| crystal | space group | case | method | result | experiment |
|---|---|---|---|---|---|
| Sn3GeSi2N8 | Pm | neutral N vacancy (site 3 of 8), 28-atom cell | GGA-PBE | largest shift of a host atom 0.136 Å | - |
| InAl₃Sb₄ | Pmm2 | neutral antisite In on the Al sublattice (site 2 of 2), periodic cell with 32 atoms | GGA-PBE | mean outward shift of the defect site's first shell of neighbours 0.127 Å; largest shift of a host atom 0.128 Å | - |
| Ti3Ta3Al2C4 | P3m1 | neutral Al vacancy (next to 6 Al and 6 Ti), 48-atom cell, from the pure elements | r²SCAN | defect formation energy 3.22 eV | - |
| SnSiC₂ | P-4m2 | - | PET-OMat-S+D3(BJ) (machine-learned potential) | volume 12.9 Å³/atom | - |
| FeNiB₂(010) surface | Pmn2₁ | t_film = 20.8 Å | PET-OMat-S (machine-learned potential) | surface energy 2.09 J/m2 | - |
| HfZrSn2Se8 | - | sheet | MACE-MPA-0 (machine-learned potential) | energy of formation -0.81 eV/atom | - |
| K₈Ta₄Sb₄O₂₃N | P4mm | - | vdW-DF-cx | calculated widest gap near the Fermi level 1.877 eV; calculated gap between filled and empty levels 0.000 eV | - |
| Zn₂SeTe | P-4m2 | - | SevenNet-l3i5 (machine-learned potential) | shear modulus (Hill average) 20.64 GPa; Young's modulus (Hill average) 54.64 GPa; elastic constant C11 84.39 GPa; elastic constant C12 27.71 GPa; elastic constant C13 43.83 GPa; elastic constant C33 65.71 GPa | - |
| beta-indium monoselenide | - | 2D form, 1 monolayer | DFT-LDA | calculated band gap 1.44 eV | InSe (P63/mmc): band gap = 1.34 eV (as the energy of the lowest free exciton, at 17 K, by optical absorption, on a single crystal) |
| NaLiVBiO₆ | R3 | - | AM05 | energy of mixing from Li2VBiO6 and Na2VBiO6 in the R3 structure -0.112 meV/atom | - |
| Ga8Se7S | P3m1 | - | PET-OMat-S+D3(BJ) (machine-learned potential) | bulk modulus 31 GPa | - |
| PtCu2 | I4/mmm | (100) surface, 5.5 Å film | GGA-PBEsol | surface energy 2.00 J/m2 | - |